Benchmark for NbClF8 (Pcca)

Volume
- calculated, r2SCAN+rVV10: 14.41 Å³/atom
- experiment: 15.18 Å³/atom (diffraction)